Computed values

According to DFT-LDA, ClCsGeO6 in P312, trigonal has a V/N of 14.1 Å^3/atom.
At the rVV10 level, GeS4Sn2Zn in Pm, monoclinic shows a V/N of 24.6 Å^3/atom.
At the GGA-PBEsol level, the In-Mn-Rh compound InMn2Rh3 in P4/mmm, tetragonal shows a V/N of 14.3 Å^3/atom.
At the HSE level, Be3Cd3S2Se4 in P3m1, trigonal shows a V/N of 21.6 Å^3/atom.
At the MACE-MPA-0 (machine-learned potential) level, potassium scandium indium bromide (KScIn2Br6) in R3, rhombohedral (R3 atomic arrangement with 60% mixed pairs) shows a V/N of 38.7 Å^3/atom.
In the lab, unstrained Se (P3221) shows a volume of 27.10 Å³/atom (diffraction). At the r2SCAN+D3(BJ) level, gray selenium (uniaxially strained by +3% along [11-20]) shows a V/N of 27.3 Å^3/atom.
According to PET-MAD-S 1.6 (machine-learned potential), ordered Sn0.5Ge0.5Se in C2/m, monoclinic has a V/N of 24.9 Å^3/atom.
At the GGA-PBEsol level, InAl5Sb6 in Pm (+0.5% biaxial strain in the (001) plane) shows a V/N of 30.4 Å^3/atom.